Calculated properties

With DFT (LDA), we obtain for tantala (Ta2O5) [Pmmn, #59] (remark: doubtful) a cell volume per atom of 13.4 Å3/atom. Experimentally, Ta2O5 (Pmmm) has a volume of 12.73 Å³/atom (diffraction).